GFN1-xTB (tight binding) gives Al2AsP (P-4m2) a mean atomic volume of 21.4 Å3/atom.
DFT-PBE gives a neutral vacant indium site in alpha-cadmium indium selenide (simulation box of 28 atoms) a total magnetic moment per cell of 0.926 Bohr magnetons and a maximum site-projected spin moment of 0.077 Bohr magnetons.
DFT-PBE predicts that a neutral vacant germanium site in A15 triniobium germanide (simulation box of 32 atoms) has an average outward relaxation of the first-neighbor shell around the defect of 0.023 angstrom and a maximum atomic displacement in the host lattice of 0.025 angstrom.
DFT (LDA) gives an oxygen-on-nitrogen substitution (next to 1 Hf and 5 Ti) in hafnium titanium nitride HfTi$_3$N$_4$ (Cmmm, no. 65) (25% O substitution) a mean density of states in a window of roughly ±0.4 eV centred on E$_F$ of 0.379 states/eV per atom.
PET-OMAD-S (machine-learned potential) predicts that the aluminum gallium arsenide AlGaAs$_2$ (P4/mmm, no. 123) has a modulus of rigidity (Hill average) of 26.62 GPa, an E$_{Hill}$ of 71.69 GPa and an alloy formation enthalpy from the Fm$\bar{3}$m parent compounds AlAs and GaAs of 2.042 meV per atom.
PW91 predicts that rock-salt lead monosulfide(0 0 1) surface (8.8 Å thick film) (remark: doubtful: it includes the strain energy of another functional's geometry) has a specific surface energy of 0.22 J m-2.
WC predicts that hafnium monosilicide (P6$_3$/mmc, no. 194) (remark: doubtful: it includes the strain energy of another functional's geometry) has an enthalpy of formation of -0.46 eV per atom. As measured, HfSi (Pnma) has a formation enthalpy of -142 kJ/mol (298 K).
DFT-PBEsol predicts that Hg2As3I (C2/c) has a mean atomic volume of 27.0 Å3/atom.
PBE0@PBE gives the (110) surface of AlN (F-43m) (14.0 Å film) a VBM depth below vacuum of 6.97 eV. Experiment gives AlN (P63mc) an ionisation energy of 9.5 eV (air-exposed epitaxial film, unchanged after sputter and anneal, synchrotron ARUPS).
DFT (LDA) gives copper silver sulfide(0 1 0) surface (Cmcm, no. 63) (13.4 Å thick film) a VBM depth below vacuum of 5.01 eV.
DFT (LDA) predicts that the (001) surface of InI (Cmcm) (9.3 Å film) (remark: doubtful: it includes the strain energy of another functional's geometry) has a specific surface energy of 0.23 J m-2.
LAK predicts that Al substituting for Ge in a sheet of GeCrTe3 (1 in 6) has an E$_{vac}$ − E$_F$ of 5.07 eV.
PBE+D3(BJ) gives a neutral vacant selenium site in Nb$_2$S$_2$SeTe (P3m1, no. 156) (simulation box of 24 atoms) an average outward relaxation of the first-neighbor shell around the defect of 0.193 angstrom and a maximum atomic displacement in the host lattice of 0.261 angstrom.
DFT-PBE gives silver indium ditelluride (R3m, no. 160) an enthalpy of formation of -0.24 eV per atom. Experiment gives AgInTe2 (I-42d) a formation enthalpy of -115.1 kJ/mol (powder, 298 K, solid-state EMF at 420-489 K).
PET-OMat-S (machine-learned potential) predicts that GeSiC(11$\bar{2}$0) surface (P3m1, no. 156) (4.9 Å thick film) has a specific surface energy of 1.14 J m-2.
PET-OMat-S (machine-learned potential) gives the (11$\bar{2}$0) surface plane of titanium molybdenum carbide TiMoC (P3m1, no. 156) (6.0 Å thick film) a specific surface energy of 3.00 J m-2.
DFT-PBE gives the (11-20) surface of MgZn3S3Se (R3m) (3.9 Å film) an electron affinity (EA) of 3.24 eV.
DFT-r2SCAN predicts that Ta$_3$CN$_2$ (Cm, no. 8) has a mean density of states in a window of roughly ±0.2 eV centred on E$_F$ of 0.455 states/eV per atom.
DFT-r2SCAN predicts that a neutral O interstitial in perovskite KMgF3 (Pm-3m) (40-atom cell, from the pure elements) (remark: doubtful: it includes the strain energy of another functional's geometry) has a formation enthalpy of 3.64 eV.
PET-OMat-S (machine-learned potential) predicts that antiperovskite TlTi$_3$N has a mean atomic volume of 15.0 Å3/atom.
PBEsol+D3(BJ) predicts that Tl2Al2P2SbAs (Pm) has a calculated band gap of 0.00 eV.
DFT-PBE gives the (11-20) surface of CdZnSSe (P3m1) (4.1 Å film) an average nearest-neighbor distance of 2.366 angstrom, a separation of the film's two opposite outermost atomic planes of 2.823 angstrom and a minimum interatomic distance of 2.272 angstrom.
MACE-MPA-0 (machine-learned potential) gives GaAuGeTe$_2$Se$_2$ (C2, no. 5) an enthalpy of formation of -0.25 eV per atom.
DFT-PBE predicts that Si$_2$CGe(11$\bar{2}$0) surface (P3m1, no. 156) (3.5 Å thick film) has a specific surface energy of 0.64 J m-2.